1. Nb₂VN₃ (P6̄2m, No. 189): optB88-vdW mean density of states in a window of roughly ±0.4 eV centred on E_F 0.295 states/eV per atom
2. Na₂BaS₂ (P3̄m1, No. 164): PBEsol m_e* 0.29 m₀
3. MoWSe₄, 2D sheet, isotropic in-plane strain of +1%: GLLB-SC theoretical energy band gap 1.85 eV
4. stannite-type SnCoCu₂Se₄, biaxially strained by +2.4% in the (110) plane: PBEsol mean atomic volume 22.4 Å3/atom [lab value: unstrained SnCoCu2Se4 (I-42m): volume 22.72 Å³/atom (diffraction)]
5. YAlN2 (P3m1): PBE crystallographic density D_x 4.143 g cm⁻³, mean NN distance 2.007 Å, cell parameter a 3.478 Å, lattice parameter c 16.52 Å, avg. NN distance at the Y site (4 neighbors) 2.210 Å
6. SiGe (R-3m), +1% uniaxial strain along [11-20]: Tersoff (force field) (remark: without LO-TO splitting) highest-frequency Γ mode without LO–TO splitting 501 cm^-1 [lab value: Si0.5Ge0.5 (diamond-type random alloy, Fd-3m): highest zone-centre phonon 490 cm⁻¹ (film, 300 K, Raman scattering)]
7. AlMn₂Sb (P2₁, No. 4): PBE crystallographic density D_x 7.048 g cm⁻³, mean NN distance 2.535 Å, cell parameter a 4.938 Å, b 4.992 Å, lattice parameter c 4.944 Å, β (conventional cell) 90.59 deg
8. TaAs (P63mc): SCAN mean density of states in a window of roughly ±0.2 eV centred on E_F 1.051 states/eV per atom, ⟨v_F⟩ 4.636 10⁵ m/s
9. Ga₂PbSnP₂As₂ (Cm, No. 8): PBE (remark: doubtful: it includes the strain energy of another functional's geometry) ΔE_f -0.01 eV per atom
10. fcc Ba: PBEsol mean density of states in a window of roughly ±0.4 eV centred on E_F 1.698 states/eV per atom, unscreened plasma energy averaged over polarisation directions 2.915 eV, ρ × λ (directional average) 20.17 10⁻¹⁶ Ω m², total energy with respect to the body-centered cubic phase 15.62 meV per atom
11. TiSSe (P3̄m1, No. 164), [11̄00] axis strained by +2%, remaining dimensions unchanged: PBE+D3(BJ) mean NN distance 2.479 Å, minimum distance from Ti to its nearest neighbors 2.426 Å, longest center-to-vertex distance in the Ti coordination polyhedron 2.545 Å
12. InNiCo₂ (I4/mmm, No. 139), biaxially strained by -1.2% in the (001) plane: rVV10 mean atomic volume 13.3 Å3/atom
13. WTiO₅ (I4mm, No. 107): r2SCAN mean atomic volume 17.4 Å3/atom
14. HfGeSi₄N₈ (Pm, No. 6): GFN1-xTB (tight binding) (remark: doubtful) harmonic mean of the directional hole effective masses 3.662 m₀
15. vacancy-ordered double perovskite Cs₂TeCl₆ (Fm3̄m, No. 225), -0.8% [110] uniaxial strain: PBE mean atomic volume 34.5 Å3/atom [lab value: unstrained Cs2TeCl6 (Fm-3m): volume 31.65 Å³/atom (diffraction)]
16. Ni₃Co₃Fe₂ (P4mm, No. 99): r2SCAN (remark: doubtful: it includes the strain energy of another functional's geometry) ΔE_f -0.07 eV per atom
17. HgMg₃S₃Se (Pm, No. 6): PBEsol ΔE_f -1.07 eV per atom
18. Nb₂TiN₃ (Immm, No. 71), +1% [001] uniaxial strain: MACE-MPA-0 (machine-learned potential) mean atomic volume 10.5 Å3/atom
19. NiPtCo₂Si₄ (Pm, No. 6): MACE-MPA-0 (machine-learned potential) bulk modulus K 184 GPa
20. Mo₂Y₂O₇ pyrochlore: PET-OMat-S (machine-learned potential) mean atomic volume 12.7 Å3/atom [lab value: volume 12.17 Å³/atom (diffraction)]
21. Zn₆Se₅Te (P3m1, No. 156): r2SCAN harmonic mean of the directional hole effective masses 0.332 m₀
22. Mg4CBr4 (I4/mmm), at 1.5 GPa: SevenNet-l3i5 (machine-learned potential) mean atomic volume 19.9 Å3/atom
23. Al2TeSe (R3m): HSEsol theoretical minimum vertical band gap 1.958 eV
24. Mg₂Cd₄S₃Se₃ (P3m1, No. 156): r2SCAN harmonic mean of the directional hole effective masses 0.489 m₀